First-principles data

| Compound | Space group | Case | Theory | Remark | Calculated band gap [eV] | experimental value |
|---|---|---|---|---|---|---|
| monoclinic C2H4N2S2 | P21/c | - | HSE06+D3 | - | 3.27 | - |
| monoclinic Ag7Pb3 | C2/m | at 10 GPa | rMS-RPBEl | - | 0.00 | - |
| tetragonal CHN | - | at 4 GPa | HSE06+D3 | - | 7.67 | - |
| trigonal Ti5Ir3Ga2 | P3m1 | on the lattice of Ti5Cu3Ga2 | DFT (r2SCAN) | - | 0.00 | - |
| monoclinic Sn2SbTeSe3 | C2 | - | DFT (r2SCAN) | - | 0.00 | - |
| tetragonal RbCuMnTe2 | I-4m2 | -2.4% uniaxial strain along [001] | hybrid DFT (HSE06) | - | 1.78 | - |
| tetragonal Ti4VIn3 | I4/mmm | +2% uniaxial strain along [100] | hybrid DFT (HSE06) | - | 0.00 | - |
| Sn2BiSbTe5 | P1 | P1 order with 67% unlike pairs | DFT (LDA) | - | 0.00 | - |
| orthorhombic Hf4TiW | Amm2 | - | r2SCAN+rVV10 | - | 0.00 | - |
| orthorhombic In2GeS | Pmn21 | at 6 GPa | hybrid DFT (HSE06) | - | 0.00 | - |
| monoclinic SnZrSe2Te2 | Cm | - | r2SCAN-L | - | 0.00 | - |
| bixbyite In2O3 | Ia-3 | -0.75% biaxial strain in the (111) plane | DFT (r2SCAN) | - | 1.66 | unstrained In2O3 (bixbyite, Ia-3): band gap 2.9 eV |
| orthorhombic Be2HgSSe2 | Cmc21 | - | SCAN0 | - | 3.78 | - |
| tetragonal Cd2SiTe4 | I-42m | on the lattice of Hg2SiTe4 | DFT (PBEsol) | - | 1.49 | - |
| SiGe2C | P3m1 | - | DFT (LDA) | - | 0.00 | - |
| hexagonal SnO2 | P6222 | - | DFT (LDA) | - | 1.93 | SnO2 (P42/mnm): band gap 3.5 eV (approximate) |
| VIr4Ni3 | I4/mmm | - | DFT (LDA) | - | 0.00 | - |
| ScGe2SbTe5 | P3m1 | +1% biaxial strain in the (0001) plane | GLLB-SC | - | 0.74 | - |
| rhombohedral AgNi2IO6 | R3 | - | HISS | not the ground state | 3.29 | - |
| Ba5Bi2OS | P4/mmm | - | M06-SX | - | 0.93 | - |
| orthorhombic Ti2NbN3 | Immm | -3% biaxial strain in the (010) plane, other dimensions held | LAK | - | 0.00 | - |
| GaAl2BN4 | Imm2 | - | mTASK | - | 3.68 | - |
| C4H10N2O4 | P212121 | -1.5% biaxial strain in the (001) plane, other dimensions held | DD-RSH-CAM | - | 9.62 | unstrained C4H10N2O4 (P212121): optical gap 5.1 eV (single crystal, UV-vis absorbance and diffuse reflectance edge) |
| tetragonal SiS2 | I4/mcm | - | HSEsol | - | 4.11 | - |
| Ti3GeO | Cmcm | - | DFT (PBEsol) | - | 0.00 | - |
| Ba6SSe3Te2 | C2/m | -2.4% biaxial strain in the (100) plane | hybrid DFT (HSE06) | - | 2.37 | - |
| monoclinic BaHfAsPO8 | Cm | +1.6% biaxial strain in the (100) plane | DFT (PBEsol) | - | 4.29 | - |
| hexagonal CoPtFe6 | P-6m2 | - | HISS | not the ground state | 0.00 | - |
| trigonal Cu7Si2 | P-3m1 | at 6 GPa | DFT (r2SCAN) | - | 0.00 | - |
| rhombohedral S | - | - | rev-vdW-DF2 | - | 1.81 | S (Fddd): band gap 2.65 eV (direct) |
| stannite Cu2CdSiTe4 | I-42m | - | SOGGA11-X | - | 2.96 | - |
| tetragonal BaCrS2 | P4/nmm | -3% biaxial strain in the (001) plane | DFT (r2SCAN) | - | 0.00 | - |